SiSn (space group P-6m2), +1.5% biaxial strain in the (0001) plane by DFT (PBE) => average volume per atom 29 Å³/atom
CaSn2Sb2 (space group P-3m1) by PET-OMAD-S (machine-learned potential) => ΔEf -0.3 eV per atom
B2NP (space group I-42d), +1.5% biaxial strain in the (110) plane by HSE06@PBE => calculated minimum direct energy gap 3.288 eV
spinel magnesium orthogermanate, +2.25% biaxial strain in the (001) plane, other dimensions held by AM05 => CBM effective mass 0.30 m₀
TaSiC2 (space group P-4m2) by DFT (PBE) => frequency of the lowest Γ-point optical mode (negative values denote imaginary frequencies) 192.4 cm⁻¹
Ca4SO3 (space group Pm-3m) by DFT (PBEsol) => bulk modulus 89 GPa
rocksalt tantalum monocarbide (space group Fm-3m), at 2.5 GPa by DFT (PBEsol) => average volume per atom 11 Å³/atom; vs experimental value: TaC (Fm-3m) at ambient pressure: volume 11.04 Å³/atom (diffraction)
MoRu2Al (space group Fm-3m) by DFT (PBEsol) => average volume per atom 14 Å³/atom
L12 ZrIr3 by revPBE => density of states N(E) averaged over approximately EF ± 0.2 eV 0.725 states/eV per atom, average electron speed at the Fermi level 4.928 10⁵ m/s
BeHgS2 (space group R3m), +3.6% uniaxial strain along [0001] by LAK => hole conductivity effective mass (directional harmonic mean) 0.416 m₀, strain energy 11.30 meV/atom, uniaxial tensile stress (negative in compression) 5.024 GPa
molybdenum (Mo), +3% uniaxial strain along [111] by DFT (PBE) => in-plane ρ0 × λ (⊥ c) 5.982 10⁻¹⁶ Ω m², ρλ product along [001] 5.851 10⁻¹⁶ Ω m²
indium(III) phosphide (InP) by WC => average volume per atom 26 Å³/atom; vs experimental value: volume 25.03 Å³/atom (diffraction)
Al2AsSb (space group P-4m2), +1.5% biaxial strain in the (001) plane by DFT (r2SCAN) => calculated minimum direct energy gap 1.043 eV
Ge5C3 (space group P-43m) by DFT (PBEsol) => bulk modulus 135 GPa
aluminum nitride (AlN), -1.2% biaxial strain in the (0001) plane by DFT (PBEsol) => a-axis length 3.083 Å, c 5.032 Å, volumetric mass density 3.286 g/cc, mean NN distance 1.883 Å, shortest Al nearest-neighbour distance 1.883 Å, longest Al–neighbour distance in the first coordination sphere 1.904 Å; vs experimental value: unstrained AlN (wurtzite, P63mc): a = 3.111 Å, density 3.3 g/cm³ (298 K)
magnesium silicide (Mg2Si) (space group Fm-3m) by DFT (PBEsol) => average volume per atom 21 Å³/atom; vs experimental value: volume 21.22 Å³/atom (diffraction)
rock-salt TiC (space group Fm-3m), -1.2% biaxial strain in the (001) plane by DFT (r2SCAN) => phonon contribution to the basal-plane electrical resistivity at 300 K 10.66 μΩ cm, ρph(300 K) along c 11.60 μΩ cm, electron-phonon coupling parameter 0.197, electron mean free path at 300 K 24.88 nm; vs experimental value: unstrained TiC (Fm-3m): resistivity 68 μΩ cm (295 K, handbook value); unstrained TiC (face-centred cubic, Fm-3m): resistivity 68 μΩ cm (298 K)
rocksalt strontium selenide, at 8 GPa by DFT (PBEsol) => a-axis length 5.924 Å, volumetric mass density 5.322 g/cc, mean NN distance 2.962 Å, shortest Se nearest-neighbour distance 2.962 Å, longest Se–neighbour distance in the first coordination sphere 2.962 Å, volumetric strain -12.35 %; vs experimental value: SrSe (Fm-3m) at ambient pressure: density 4.54 g/cm³; SrSe (NaCl type, Fm-3m) at ambient pressure: a = 6.24 Å
gallium-I, +1% uniaxial strain along [100] by DFT (r2SCAN) => average volume per atom 19 Å³/atom; vs experimental value: unstrained Ga (Cmce): volume 19.59 Å³/atom (diffraction)
3C-SiC (space group F-43m), -1% uniaxial strain along [110] by DFT (PBEsol) => VRH Poisson's ratio 0.176, longitudinal acoustic velocity (polycrystalline average) 12.15 km/s, transverse sound velocity vt of the polycrystalline aggregate 7.621 km/s, Debye temperature derived from elastic moduli 1150 K; vs experimental value: SiC (3C, F-43m): Poisson's ratio 0.17 (298 K, isotropic aggregate average from single-crystal elastic constants); unstrained SiC (3C, F-43m): Debye temperature 1200 K; unstrained SiC (cubic, F-43m): longitudinal speed of sound 11.2 km/s; unstrained SiC (phase not stated): transverse speed of sound 7.57 km/s (typical polycrystalline ceramic, density 3.16 g/cm3)
LaAl2Ga2 (space group P-3m1) by DFT (PBEsol) => ΔEf -0.3 eV per atom
AlBNP (space group P3m1), +2.4% biaxial strain in the (0001) plane, other dimensions held by HSE06@PBE => calculated minimum direct energy gap 2.001 eV
AlB2-type scandium diboride, at 5 GPa by DFT (LDA) => density of states N(E) averaged over approximately EF ± 0.2 eV 0.300 states/eV per atom, average electron speed at the Fermi level 6.098 10⁵ m/s
TaNbC2 (space group P4/mmm) by PET-MAD-S 1.6 (machine-learned potential) => bulk modulus 235 GPa